When the (001) surface of ordered PdSi0.5Ge0.5 (#4) (21.4 Å thick) is calculated with GGA-PBE, the electron work function is 4.49 eV.

When WS2 (#194) is calculated with LDA, the calculated largest spacing between adjacent energy levels near the Fermi level is 0.804 eV and the calculated gap between the highest occupied and lowest unoccupied levels is 0.804 eV. When it is measured, the band gap is 1.4 eV (2H, bulk, indirect).

When the (001) surface of Co2C (#58) (7.1 Å thick) is calculated with RPBE, the N(E) within ~0.2 eV of E_F is 1.408 states/eV per atom.

We ran GGA-PBE on the V_Sn^{0} defect in a sheet of ZrSn2S6 (vs. pure elements, 27 atoms/cell) (remark: doubtful: it includes the strain energy of another functional's geometry) and found that its formation energy is 2.98 eV.

We ran LDA on the (001) surface of cubic RuSe2 (11.9 Å thick) and found that its E_vac − E_CBM is 4.79 eV.

When the (010) surface of NbW2Mo (#44) (4.5 Å thick) is calculated with GGA-PBEsol, the electron work function is 4.59 eV.

When a neutral Pt vacancy in HfPtSi (Pnma) (24-atom cell, from the pure elements) is calculated with GGA-PBEsol (remark: doubtful: it includes the strain energy of another functional's geometry), the formation energy is 3.27 eV.

We ran LDA on TaMoS2Se2 (#187) and found that its N(E) within ~0.4 eV of E_F is 0.450 states/eV per atom.

When Si3Ge5 (P-43m) is calculated with GGA-PBEsol, the cell volume per atom is 21.6 A^3/atom.

We ran PBE+D3(BJ) on the O_i^{0} defect in NbWS3Se (#156) (24-site supercell) and found that its largest displacement magnitude among host-lattice atoms is 0.745 angstrom.

When cubic GeTe is calculated with MACE-MPA-0 (machine-learned potential), the cell volume per atom is 27.1 A^3/atom. In the lab, GeTe (Fm-3m) shows a volume of 27.27 Å³/atom (diffraction).

When ZrNbN2 (#187) is calculated with GGA-PBEsol, the N(E) within ~0.2 eV of E_F is 0.377 states/eV per atom and the mean magnitude of the group velocity on the Fermi surface is 4.338 10⁵ m/s.

We ran HSE06@PBE on a (10-10) film of Sr2MgH6 (about 9 Å thick (on the ordered crystal's own axes), with I for the outermost H) and found that its calculated lowest direct band-gap energy E_dir is 3.017 eV.

When the (11-20) surface of GaAlPSb (#160) (8.3 Å thick) is calculated with GGA-PBE, the surface energy σ is 0.49 J m⁻².

We ran LDA on the (100) surface of InGa2As3 (Imm2) (4.1 Å film) and found that its ionization energy is 5.36 eV.

When ordered InSb0.25As0.75 (#215) is calculated with GGA-PBE, the incompressibility is 45 GPa.

We ran RPBE on the (10-10) surface of wurtzite InAs (7.5 Å thick) (remark: doubtful: it includes the strain energy of another functional's geometry) and found that its surface energy σ is 0.29 J m⁻². In experiments on InAs (F-43m), the surface energy is 0.43 J/m² (single crystal, (110) face, indentation).

When the (110) surface of TaVC2 (#123) (10.8 Å thick) is calculated with r²SCAN, the electron work function is 3.81 eV.

We ran PBE+rVV10L on an atomically thin sheet of ordered GaSe0.5S0.5 (#160) (2-layer) and found that its calculated lowest direct band-gap energy E_dir is 1.692 eV.

We ran r²SCAN on Co2NiSi6 (#164) and found that its N(E) within ~0.4 eV of E_F is 0.212 states/eV per atom.

When F substituting for O (site 2 of 2) in Mg2TiGeO6 (R3) (1 in 24) is calculated with HSE, the calculated largest spacing between adjacent energy levels near the Fermi level is 3.767 eV, the calculated gap between the highest occupied and lowest unoccupied levels is 0.898 eV, the total magnetic moment per cell is 1 Bohr magnetons and the maximum local spin moment is 0.619 Bohr magnetons.

When the (11-20) surface of Ga2CO (#160) (4.9 Å thick) is calculated with SevenNet-l3i5 (machine-learned potential), the surface energy σ is 1.17 J m⁻².

When the S_P defect (site 2 of 4) in Al3P2As (#8) (25% S doping) is calculated with GGA-PBE, the unit cell dimension a is 20.48 angstrom, the lattice parameter b is 3.978 angstrom, the length of lattice vector c is 6.757 angstrom, the average distance from the dopant site to its 4 nearest neighbors is 2.442 angstrom and the ΔV/V (per-atom volumes) is -0.739 %.

We ran r²SCAN on the (100) surface of PtCu5 (#12) (10.5 Å thick) and found that its N(E) within ~0.2 eV of E_F is 0.357 states/eV per atom.

We ran GGA-PBEsol on Ba2Sr3CdO6 (#25) (remark: doubtful: the cell and its end members may not have kept one structure) and found that its excess enthalpy over a mechanical mixture of Pmmm Sr5CdO6 and Pmmm Ba5CdO6 is 13.39 meV/atom.

When the Ga_Ge defect (site 5 of 7) in Ge7C (#156) (14.3% Ga doping) is calculated with GGA-PBEsol, the N(E) within ~0.4 eV of E_F is 0.204 states/eV per atom.

When a sheet of SnGeSe4 (C2/m) (1 layer) is calculated with PBE+D3(BJ), the energy of cleavage is 0.38 J m⁻².

When FeNiB (#38) is calculated with r²SCAN, the N(E) within ~0.4 eV of E_F is 0.574 states/eV per atom, the spin polarisation of the electronic states near the Fermi level is -50.71 % and the maximum local spin moment is 2.497 Bohr magnetons.

When the (0001) surface of TiGe (P63/mmc) (7.6 Å film) is calculated with LDA, the surface energy σ is 1.52 J m⁻².

We ran GGA-PBEsol on Zn2Cd4Se3Te3 (#8) and found that its average nearest-neighbor distance around Cd (CN = 4) is 2.725 angstrom and its average nearest-neighbor distance around Zn (CN = 4) is 2.541 angstrom.

We ran GGA-PBEsol on the (001) surface of triclinic RuP4 (11.6 Å thick) and found that its calculated lowest direct band-gap energy E_dir is 0.286 eV. Measurements on bulk RuP4 (h, triclinic, P-1) find a band gap of 0.64 eV (powder, 400 to 550 K, thermal gap, twice the resistivity activation energy, resistivity vs temperature).

We ran r2SCAN+rVV10 on the (0001) surface of alpha-quartz SiO2 (P3221) (9.2 Å film) and found that its calculated band gap is 4.03 eV. When bulk SiO2 (quartz, P3121) is measured, the band gap is 9.0 eV (approximate).